Calculations on a neutral vacant yttrium site (site 2 of 2) in NbTaY2O8 [No. 5] (24-atom cell) with PBE (remark: doubtful: the cell isn't fully relaxed) yield a theoretical largest spacing between adjacent energy levels near the Fermi level of 3.532 eV and a theoretical ε(lowest unoccupied) − ε(highest occupied) of 0.000 eV.
Calculations on a neutral Ge vacancy in ZrGeO4 [Cmmm] (24-atom cell) with HSE06@PBE yield a theoretical largest spacing between adjacent energy levels near the Fermi level of 2.558 eV, a theoretical ε(lowest unoccupied) − ε(highest occupied) of 1.856 eV, a net spin magnetisation per cell of 4 Bohr magnetons and a highest spin magnetic moment among all atomic sites of 0.642 Bohr magnetons.
With PBE0, we obtain for a neutral P-on-As antisite in In2Ga2P3As [R3m] (32-atom cell) a theoretical largest spacing between adjacent energy levels near the Fermi level of 1.808 eV and a theoretical ε(lowest unoccupied) − ε(highest occupied) of 1.808 eV.
Calculations on substitutional phosphorus on the oxygen site in HCaOCl [No. 186] (25% P) with PBE (remark: doubtful: the moment doesn't fit the electron count, so bands are partly filled on this k-mesh) yield a theoretical largest spacing between adjacent energy levels near the Fermi level of 0.981 eV and a theoretical ε(lowest unoccupied) − ε(highest occupied) of 0.000 eV.
Calculations on substitutional molybdenum on the vanadium site (8-fold site) in gamma-V2LiO5 (1 in 8) with r2SCAN yield a theoretical largest spacing between adjacent energy levels near the Fermi level of 1.653 eV and a theoretical ε(lowest unoccupied) − ε(highest occupied) of 0.000 eV.
With PBE0@PBE, we obtain for neutral antisite gallium on the indium sublattice in GaIn2P3 [No. 119] (under -1% of biaxial strain in the (001) plane (on the ordered crystal's own axes), 30-atom cell) a theoretical largest spacing between adjacent energy levels near the Fermi level of 2.234 eV and a theoretical ε(lowest unoccupied) − ε(highest occupied) of 2.234 eV.
With HSE06, we obtain for trigonal Te [P3121] a theoretical largest spacing between adjacent energy levels near the Fermi level of 0.370 eV and a theoretical ε(lowest unoccupied) − ε(highest occupied) of 0.370 eV. When it is measured, the band gap is 0.33 eV (298 K).
Calculations on a neutral scandium self-interstitial in half-Heusler NiScSb (24-atom cell) with PBEsol (remark: doubtful: the moment doesn't fit the electron count, so bands are partly filled on this k-mesh) yield a theoretical largest spacing between adjacent energy levels near the Fermi level of 0.281 eV and a theoretical ε(lowest unoccupied) − ε(highest occupied) of 0.000 eV. In the lab, undoped NiScSb (F-43m) shows a band gap of 0.38 eV (Arrhenius fit of resistivity).
Calculations on a neutral Mo-on-W antisite in WMoSTe3 [P3m1] (24-atom cell) with rev-vdW-DF2 yield a theoretical largest spacing between adjacent energy levels near the Fermi level of 0.413 eV and a theoretical ε(lowest unoccupied) − ε(highest occupied) of 0.413 eV.
With HSE06, we obtain for substitutional germanium on the boron site in lithium orthothioborate (Li3BS3) [No. 62] (1 in 4) a theoretical largest spacing between adjacent energy levels near the Fermi level of 1.579 eV, a theoretical ε(lowest unoccupied) − ε(highest occupied) of 1.536 eV, a net spin magnetisation per cell of 1 Bohr magnetons and a highest spin magnetic moment among all atomic sites of 0.278 Bohr magnetons.
With PBE0@PBE, we obtain for neutral antisite aluminum on the indium sublattice in InAlGa2O6 [No. 146] (40-atom cell) a theoretical largest spacing between adjacent energy levels near the Fermi level of 5.111 eV and a theoretical ε(lowest unoccupied) − ε(highest occupied) of 5.111 eV.
With SCAN, we obtain for Ga4Se3S [No. 156] a theoretical largest spacing between adjacent energy levels near the Fermi level of 1.284 eV and a theoretical ε(lowest unoccupied) − ε(highest occupied) of 1.284 eV.
With rSCAN, we obtain for a neutral In vacancy in HInO2 [Pmn21] (32-atom cell) a theoretical largest spacing between adjacent energy levels near the Fermi level of 1.632 eV and a theoretical ε(lowest unoccupied) − ε(highest occupied) of 0.430 eV. Measurements on HInO2 (Pmn21) find an optical gap of 3.7 eV (at an unstated temperature, by diffuse reflectance, on a powder).
With HSE06, we obtain for scandium orthoaluminate (ScAlO3) [No. 161] a theoretical largest spacing between adjacent energy levels near the Fermi level of 6.741 eV and a theoretical ε(lowest unoccupied) − ε(highest occupied) of 6.741 eV.
Calculations on substitutional zirconium on the lanthanum site (site 1 of 5) in YLa5O9 [No. 156] (6.67% Zr) with HSE06 yield a theoretical largest spacing between adjacent energy levels near the Fermi level of 4.943 eV, a theoretical ε(lowest unoccupied) − ε(highest occupied) of 0.000 eV, a net spin magnetisation per cell of 1 Bohr magnetons and a highest spin magnetic moment among all atomic sites of 0.077 Bohr magnetons.
Calculations on substitutional boron on the carbon site (site 4 of 5) in SnSi4C5 [No. 156] (1 in 15) with PBEsol yield a theoretical largest spacing between adjacent energy levels near the Fermi level of 1.116 eV and a theoretical ε(lowest unoccupied) − ε(highest occupied) of 0.000 eV.
Calculations on PbHgS2 [R3m] with LDA (VWN) yield a theoretical largest spacing between adjacent energy levels near the Fermi level of 0.730 eV and a theoretical ε(lowest unoccupied) − ε(highest occupied) of 0.730 eV.
Calculations on a neutral vacant selenium site (6-fold site) in a sheet of Sb2Se2Te (under -1.5% of biaxial strain in its plane, 35-atom cell) with HSE06@PBE yield a theoretical largest spacing between adjacent energy levels near the Fermi level of 0.618 eV and a theoretical ε(lowest unoccupied) − ε(highest occupied) of 0.527 eV.
With PBE0, we obtain for a neutral vacant sulfur site (next to 2 Mo and 1 W) in a sheet of MoWS4 (36-atom cell) a theoretical largest spacing between adjacent energy levels near the Fermi level of 2.302 eV and a theoretical ε(lowest unoccupied) − ε(highest occupied) of 2.302 eV.
Calculations on substitutional gold on the magnesium site in Al2MgS2Se2 [No. 166] (under -2.4% of biaxial strain in the (0001) plane (on the ordered crystal's own axes), 1 in 4) with PBE+D3(BJ) (remark: doubtful: the moment doesn't fit the electron count, so bands are partly filled on this k-mesh) yield a theoretical largest spacing between adjacent energy levels near the Fermi level of 0.627 eV and a theoretical ε(lowest unoccupied) − ε(highest occupied) of 0.000 eV.
Calculations on substitutional bismuth on the tin site in Sn3SiO8 [No. 148] (1 in 6) with LAK yield a theoretical largest spacing between adjacent energy levels near the Fermi level of 1.588 eV and a theoretical ε(lowest unoccupied) − ε(highest occupied) of 0.000 eV.
Calculations on a neutral vacant oxygen site (next to 1 Ge) in Zr2GeSiO8 [No. 82] (24-atom cell) with HSE06@PBE yield a theoretical largest spacing between adjacent energy levels near the Fermi level of 4.218 eV and a theoretical ε(lowest unoccupied) − ε(highest occupied) of 4.218 eV.
Calculations on Al6GaAs7 [No. 8] with HSE06 yield a theoretical largest spacing between adjacent energy levels near the Fermi level of 2.046 eV and a theoretical ε(lowest unoccupied) − ε(highest occupied) of 2.046 eV.
With PBE+D3, we obtain for Al substituting for Ge in Si2GeO6 [C2] (1 in 4) a theoretical largest spacing between adjacent energy levels near the Fermi level of 4.435 eV and a theoretical ε(lowest unoccupied) − ε(highest occupied) of 0.000 eV.
With PW91, we obtain for substitutional lead on the bismuth site in a sheet of GeBi2Te4 (under +1% of biaxial strain in its plane, 1 in 8) a theoretical largest spacing between adjacent energy levels near the Fermi level of 0.809 eV and a theoretical ε(lowest unoccupied) − ε(highest occupied) of 0.000 eV.
With HSE06, we obtain for MgSnO2 [Cm] a theoretical largest spacing between adjacent energy levels near the Fermi level of 2.562 eV and a theoretical ε(lowest unoccupied) − ε(highest occupied) of 2.562 eV.
With PBE0@PBE, we obtain for substitutional sulfur on the selenium site (site 2 of 3) in Ga4TeSe3 [No. 156] (1 in 12) a theoretical largest spacing between adjacent energy levels near the Fermi level of 1.911 eV and a theoretical ε(lowest unoccupied) − ε(highest occupied) of 1.911 eV.
Calculations on Ge2AlSi13 [No. 1] (far pair) with LAK yield a theoretical largest spacing between adjacent energy levels near the Fermi level of 1.021 eV and a theoretical ε(lowest unoccupied) − ε(highest occupied) of 0.000 eV.
With HSE06@PBE, we obtain for gallium orthophosphate (GaPO4) [No. 82] a theoretical largest spacing between adjacent energy levels near the Fermi level of 6.749 eV and a theoretical ε(lowest unoccupied) − ε(highest occupied) of 6.749 eV. Measurements on GaPO4 (P3121) find a band gap of 7.1 eV.
With HSE06@PBE, we obtain for a neutral vacant zirconium site in Zr2PbMgS6 [No. 6] (30-atom cell) a theoretical largest spacing between adjacent energy levels near the Fermi level of 2.382 eV and a theoretical ε(lowest unoccupied) − ε(highest occupied) of 2.382 eV.
With PBEsol, we obtain for a neutral Al-on-In antisite in AlIn3P4 [P-43m] (32-atom cell) a theoretical largest spacing between adjacent energy levels near the Fermi level of 1.219 eV and a theoretical ε(lowest unoccupied) − ε(highest occupied) of 1.219 eV. In experiments on AlIn3P4 (alloy, P63mc), the band gap is 2.05 eV (nanostructure, 300 K, cathodoluminescence).
Calculations on SnZn4SiO8 [No. 82] with HSE06@PBE yield a theoretical largest spacing between adjacent energy levels near the Fermi level of 3.614 eV and a theoretical ε(lowest unoccupied) − ε(highest occupied) of 3.614 eV.